DFT results

1. W2Se3S in Cm, monoclinic, +0.8% biaxial strain in the (001) plane: PET-OMAD-S+D3(BJ) (machine-learned potential) strain energy 1.996 meV atom⁻¹, average in-plane normal stress (+ tensile, − compressive) 2.128 GPa
2. In2SeS in Cm, Cm order with 39% unlike pairs: HSE06@PBE calculated VBM–CBM gap 1.1 eV
3. TlI, sheet, +4.5% biaxial strain in its plane: PBE0@PBE electron affinity χ 2.1 eV
4. ScZnTlC2 in P-4m2: rev-vdW-DF2 E_f 0.7 eV atom⁻¹
5. Mg3HgS3Se in P3m1, trigonal: SevenNet-0 (machine-learned potential) K0 47 GPa
6. TaHfCN in R3m: DFT-PBEsol cell volume per atom 11 Å³/atom
7. YGaN2 in I41/amd: DFT-r2SCAN calculated VBM–CBM gap 2.1 eV
8. ZrHf3Se8 in C2/m, monoclinic: DFT (LDA) E_f -1.2 eV atom⁻¹
9. GeZn2O3 in Cm, monoclinic, on the lattice of CdZn2O3: DFT-PBEsol (remark: doubtful) hole conductivity effective mass (directional harmonic mean) 2.194 m0
10. TiO2 in Pnma, orthorhombic: DFT-PBEsol mass per unit volume 2.664 g cm⁻³, avg. NN distance rNN 1.827 Å, lattice parameter along the a axis 5.934 Å, cell parameter along the b axis 3.731 Å, cell length c 8.992 Å, minimum Ti–neighbor distance d_min 1.773 Å; vs expt.: TiO2 (tetragonal): density = 4.25 g/cm³ (theoretical (fully dense))
11. Al2NP in R3m, +3% biaxial strain in the (0001) plane: DFT-HSE06 calculated VBM–CBM gap 0.4 eV
12. AlSc3YN5 in Cm, monoclinic: PET-OMAD-S (machine-learned potential) Voigt–Reuss–Hill shear modulus 130.7 GPa, aggregate Young's modulus Y (VRH) 318.7 GPa
13. Sn4Cu3Ag7Pd2 in Pm, monoclinic, -2.4% uniaxial strain along [001]: PET-OMat-S (machine-learned potential) strain energy 1.703 meV atom⁻¹, longitudinal stress in uniaxial tension (+) or compression (−) -1.280 GPa
14. Ni3Pd2RuFe2 in Pmm2, orthorhombic, -0.75% biaxial strain in the (010) plane: DFT-PBE distance from Ni to its farthest first-shell neighbor 2.665 Å, out-of-plane strain normal to (010) 0.804 %
15. MoWSTe3 in P3m1, trigonal: rVV10 lattice parameter along the a axis 3.492 Å, cell length c 13.81 Å, mass per unit volume 7.905 g cm⁻³, avg. NN distance rNN 2.664 Å
16. Sc2GeSb2Se7 in P-3m1, trigonal: rev-vdW-DF2 calculated minimum vertical band gap 0.466 eV
17. PtTa4C4Sn in P3m1, trigonal: DFT-PBEsol D(E) averaged from about 0.2 eV below to about 0.2 eV above EF 0.588 states/eV per atom
18. A15 V3As, +1.5% biaxial strain in the (110) plane, other dimensions held: DFT-r2SCAN minimum optical phonon frequency ω_min at the Γ point (imaginary modes negative) 144.8 cm^-1
19. ScBiO3 in Pmm2, orthorhombic: SevenNet-0+D3(BJ) (machine-learned potential) cell volume per atom 15 Å³/atom; vs expt.: ScBiO3 (C2): volume = 13.73 Å³/atom (diffraction)
20. TiScLa2O6 in P4/mmm, tetragonal, on the lattice of La2ScAlO6: DFT-PBE D(E) averaged from about 0.2 eV below to about 0.2 eV above EF 0.390 states/eV per atom, near-EF spin polarization 15.06 %, largest atomic spin magnetic moment 0.215 Bohr magnetons
21. TaNaSO2 in P4/mmm, tetragonal, +1% biaxial strain in the (110) plane: MACE-MPA-0+D3(BJ) (machine-learned potential) strain energy 2.342 meV atom⁻¹, average in-plane normal stress (+ tensile, − compressive) 2.371 GPa
22. In2TaScAs2 in F222, orthorhombic, +2.25% biaxial strain in the (001) plane, other dimensions held: DFT-PBEsol D(E) averaged from about 0.2 eV below to about 0.2 eV above EF 0.505 states/eV per atom, strain energy 13.07 meV atom⁻¹, average in-plane normal stress (+ tensile, − compressive) 4.714 GPa
23. Ti2NF2I in Pmmm, orthorhombic: SevenNet-0 (machine-learned potential) minimum optical phonon frequency ω_min at the Γ point (imaginary modes negative) 76.07 cm^-1
24. Cd2SSe in R-3m: DFT-r2SCAN Voigt–Reuss–Hill shear modulus 35.72 GPa, aggregate Young's modulus Y (VRH) 92.59 GPa, C11 122.2 GPa, C12 51.65 GPa, C13 53.05 GPa
25. zinc-blende InSb in F-43m, +3% biaxial strain in the (001) plane: PET-OMat-S (machine-learned potential) cell volume per atom 37 Å³/atom; vs expt.: unstrained InSb (F-43m): volume = 33.98 Å³/atom (diffraction)
26. ZrHf5N6 in P2/m, monoclinic, +2% biaxial strain in the (001) plane: DFT-PBEsol cell volume per atom 12 Å³/atom
27. Au3AgO2 in R-3m, rhombohedral, +1.5% biaxial strain in the (0001) plane, other dimensions held: TPSS calculated VBM–CBM gap 0.9 eV
28. FeRuCl6, 2D form: RPBE (remark: doubtful) vacuum work function 6.0 eV
29. MnNa2F4 in I4/mmm, tetragonal: DFT (LDA) (remark: doubtful) hole conductivity effective mass (directional harmonic mean) 5.001 m0
30. Pt6Ge2Si in P-6, hexagonal: SCAN calculated VBM–CBM gap 0.0 eV
31. Ge2Ga2O5 in P-3m1, trigonal: GW (G0W0 from PBEsol) calculated minimum vertical band gap 1.472 eV
32. W2MoGeSi5 in Cm, +1.5% biaxial strain in the (001) plane: DFT-PBE distance from Si to its farthest first-shell neighbor 2.745 Å, out-of-plane strain normal to (001) -0.519 %